First-principles data

formula	space group	system	experiment	method	result
trigonal ordered In0.25Ga0.75N	P3m1	-	-	DFT-r2SCAN	C33 364.9 GPa; C44 74.67 GPa; Poisson's ratio (Hill) 0.280; theoretical Vickers hardness (Hv, empirical model) 13.74 GPa; polycrystalline longitudinal elastic wave velocity vl 6.837 km/s; polycrystalline transverse sound velocity 3.779 km/s
rutile SnO2	P42/mnm	-	C33 449.6 GPa (cassiterite (rutile structure), 298 K), C44 103.1 GPa (single crystal, 300 K), Poisson's ratio 0.29 (298 K)	AM05	C33 388.7 GPa; C44 83.22 GPa; Poisson's ratio (Hill) 0.301
trigonal Ge1 N2 Zn1	P3m1	using the ZnSnN2 cell parameters	-	DFT-PBEsol	C33 155.3 GPa; C44 60.89 GPa; Poisson's ratio (Hill) 0.158; polycrystalline longitudinal elastic wave velocity vl 5.381 km/s; polycrystalline transverse sound velocity 3.430 km/s; Debye temperature from elastic constants 471.1 K
hexagonal Ta2MoN3 (tantalum molybdenum nitride)	P-6m2	-	-	DFT-PBEsol	C33 758.4 GPa; C44 170.8 GPa; ħω_p (directional average) 4.006 eV; basal-plane Drude plasma energy ħω_p 4.344 eV; Drude plasma energy ħω_p along the c axis 3.225 eV; bulk resistivity × MFP, directional mean 12.16 10⁻¹⁶ Ω m²